First-principles data

When HfSnS4 in Imma is calculated with PET-MAD-S 1.6+D3(BJ) (machine-learned potential), the atomic volume is 23 A^3/atom.

We ran DFT-PBE on Ni2FeBi3S8 in R-3m (remark: doubtful) and found that its magnetic moment is 0.1 μ_B/atom.

When Ca4ZnO5 in I4/m is calculated with rigid-ion Morse (force field), the atomic volume is 13 A^3/atom.

When the (001) Ti2FeS4 surface in C2/m (film thickness 10.0 Å) is calculated with DFT-r2SCAN (remark: doubtful), the calculated bandgap energy is 0.0 eV.

When the (001) Al2Cu2Pt surface in C2/m (film thickness 17.8 Å) is calculated with DFT-PBEsol, the work function Φ is 3.9 eV.

We ran DFT-r2SCAN on TaScN2 in P63/mmc and found that its electronic DOS in a window of about ±0.4 eV centered on the Fermi energy is 0.035 states/eV per atom.

In experiments on GaN (P63mc), the ionisation energy is 7.5 eV (p-type; sum of electron affinity and band gap). We ran DFT-r2SCAN on the (001) surface of rock-salt GaN in Fm-3m (12.7 Å film) and found that its ionization energy is 4.8 eV.

We ran r²SCAN+rVV10 on the (100) surface of PtNiGe2 in Pmn21 (7.2 Å film) (remark: doubtful: it includes the strain energy of another functional's geometry) and found that its surface formation energy is 1.6 J m⁻².

We ran DFT-PBEsol on the (111) fcc cobalt metal surface (film thickness 6.0 Å) and found that its electronic DOS in a window of about ±0.2 eV centered on the Fermi energy is 1.296 states/eV per atom, its spin polarization around the Fermi energy is -77.47 % and its largest on-site spin moment is 1.678 μ_B.

When the (11-20) surface of MgSnN2 in P-6m2 (7.5 Å film) is calculated with WC, the E_vac − E_CBM is 4.5 eV.

We ran PBE+D3(BJ) on a neutral Se-on-W antisite defect (Se_W) (site 3 of 4) in W4S5Se3 in P3m1 (pure-element reservoirs, 36-atom supercell) and found that its ΔEf is 5.1 eV.

We ran PET-MAD-S 1.6 (machine-learned potential) on a nanosheet of titanium disulphide in P-3m1 (1 monolayer) (remark: doubtful: it includes the strain energy of another functional's geometry) and found that its formation energy is -1.5 eV/atom.

We ran PET-MAD-S 1.6 (machine-learned potential) on the (11-20) surface of CdZnTe2 in R3m (6.8 Å film) and found that its surface formation energy is 0.3 J m⁻².

When NbTa2Ge6 in C222 is calculated with DFT-r2SCAN, the electronic DOS in a window of about ±0.4 eV centered on the Fermi energy is 0.316 states/eV per atom and the mixing energy relative to TaGe2 and NbGe2 in the P6222 structure is -1.130 meV per atom.

We ran PBE+rVV10L on CaF2-type nickel disilicide (remark: doubtful) and found that its electronic DOS in a window of about ±0.4 eV centered on the Fermi energy is 0.265 states/eV per atom.

When a sheet of SnGeSe2 is calculated with PBE0@PBE, the calculated bandgap energy is 1.9 eV.

We ran PBE+D3(BJ) on a nanosheet of niobium(IV) oxide in P63/mmc (3L) and found that its electronic DOS in a window of about ±0.2 eV centered on the Fermi energy is 0.726 states/eV per atom.

We ran DFT-PBE on Al at the Ga position (Al_Ga) in Pb2GaHg2Pt in R-3m (1 out of 4) and found that its electronic DOS in a window of about ±0.4 eV centered on the Fermi energy is 0.372 states/eV per atom.

We ran rSCAN on a neutral H interstitial in MgCr2O4 in I41/amd (28-atom cell) and found that its net spin magnetization integrated over the cell is 1 μ_B and its largest on-site spin moment is 3.477 μ_B.

We ran DFT (LDA) on the (001) TiGeSi surface in P2/c (film thickness 9.1 Å) (remark: doubtful: it includes the strain energy of another functional's geometry) and found that its surface formation energy is 2.0 J m⁻².

We ran BLYP on a neutral Ta vacancy (site 1 of 2) in Ta2W2MoN5 in P3m1 (40-atom cell, from the pure elements) (remark: doubtful: it includes the strain energy of another functional's geometry) and found that its ΔEf is -0.7 eV.

We ran DFT (LDA) on the (110) Al5Co2 surface in C2/m (film thickness 10.4 Å) and found that its surface formation energy is 2.0 J m⁻².

We ran DFT-PBE on MgPbSSe in R3m and found that its atomic volume is 24 A^3/atom.

When the (110) surface of Ba2ZnMoO6 in Fm-3m (11.6 Å film) is calculated with DFT-PBEsol (remark: doubtful: it includes the strain energy of another functional's geometry), the surface formation energy is 1.0 J m⁻².

We ran DFT-r2SCAN on Cd at the Na position (Cd_Na) in ilmenite sodium metabismuthate (1 out of 6) (remark: doubtful) and found that its cell length c is 15.64 Å and its mean distance between the dopant and its 6 nearest neighbours is 2.351 Å.

When Ba at the La position (Ba_La) in LaKSiS4 in P21/m (1 out of 4) is calculated with r²SCAN+D4 (remark: doubtful: it includes the strain energy of another functional's geometry), the ΔE_sub is 2.4 eV.

We ran DFT-PBE on N at the O position (N_O) (site 3 of 3) in Ruddlesden–Popper Ti2Sr3O7 (with 7.14% nitrogen) and found that its length of lattice vector a is 3.939 Å, its cell length c is 20.58 Å, its mean distance between the dopant and its 2 nearest neighbours is 2.030 Å and its relative change in mean atomic volume is 0.734 %.

Experiment gives bulk Sb2S3 (Pnma) a smallest direct gap of 1.72 eV (single crystal, optical absorption). We ran HSE06@PBE on a nanosheet of diantimony trisulfide in C2/m (2L) and found that its calculated direct band gap is 1.673 eV.

When a (11-20) film of Ta2CS (about 8 Å thick (on the ordered crystal's own axes)) is calculated with r²SCAN+SOC, the work function Φ is 4.0 eV.

In the lab, Na3Bi (6-layer polytype, P63/mmc) shows a band gap of 0.07 eV (film, 3 layers, 4.5 K, scanning tunnelling spectroscopy). We ran DFT (LDA) on the (0001) hexagonal trisodium bismuthide surface in P63/mmc (film thickness 11.2 Å) and found that its calculated bandgap energy is 0.0 eV.

When a film with its surfaces parallel to the (100) planes of NiFe4 (t_film ≈ 12 Å, surface ∥ parent {211}_cubic) is calculated with DFT-PBEsol, the magnetic moment is 2.2 μ_B/atom.

When the (001) surface of FeB in Cmcm (4.4 Å film) is calculated with DFT (LDA) (remark: doubtful: it includes the strain energy of another functional's geometry), the surface formation energy is 3.7 J m⁻².